Simulation summary

When KCuMnTe3 in P21/m is calculated with r²SCAN+rVV10, the average volume of potassium atoms by Bader partitioning is 22.0 Å^3, the average volume of copper atoms by Bader partitioning is 14.8 Å^3, the average volume of manganese atoms by Bader partitioning is 12.4 Å^3 and the average volume of tellurium atoms by Bader partitioning is 39.6 Å^3.
When FeRh4Zn2Si in P4/mmm is calculated with r2SCAN, the site-resolved magnetic moment (Fe) is 3.46 Bohr magnetons, the site-resolved magnetic moment (Rh) is 0.33 Bohr magnetons and the site-resolved magnetic moment (Si) is -0.03 Bohr magnetons.
When Ca4Au5Sn3 in Cm is calculated with r2SCAN, the 5d orbital population per Au atom (occupied states) is 9.8, the gold 5d band centre (filled states only, Fermi level at zero) is -4.72 eV, the 5s orbital population per Sn atom (occupied states) is 1.6, the tin 5s band centre (filled states only, Fermi level at zero) is -7.61 eV, the 5p orbital population per Sn atom (occupied states) is 3.5 and the tin 5p band centre (filled states only, Fermi level at zero) is -2.74 eV.
We ran r²SCAN shifted to the HSE06 gap on CaPt(PO4)2 in P-3 and found that its ordinary-ray index of refraction at a wavelength of 589 nm is 1.95 and its refractive index at 589 nm for light polarized along c is 2.05.
We ran r2SCAN on Cu2S in Pn-3m and found that its computed bandgap is 1.66 eV. Measurements on Cu2S (phase not stated) find a band gap of 1.2 eV.
We ran r²SCAN+rVV10 on Rb4Zn7As7 in Cmcm and found that its V/N is 24.8 A^3/atom. Experiment gives it a volume of 25.44 Å³/atom (173 K, diffraction).
We ran r2SCAN on SiO2 in Pna21 and found that its density-of-states mass of conduction electrons is 0.55 m_e, its CB effective density of states at 300 K is 1e+19 per cm³, its energy separation to the next conduction band is 2.79 eV, its hole mass is 3.0 m_e, its DOS effective mass m*_DOS (holes) is 9.7 m_e and its VB effective density of states at 300 K is 7.6e+20 per cm³.
When Nb5Ge3C in P63/mcm is calculated with r2SCAN, the real part of the relative permittivity at 633 nm is 1.4 and the imaginary part of the dielectric function at 633 nm is 24.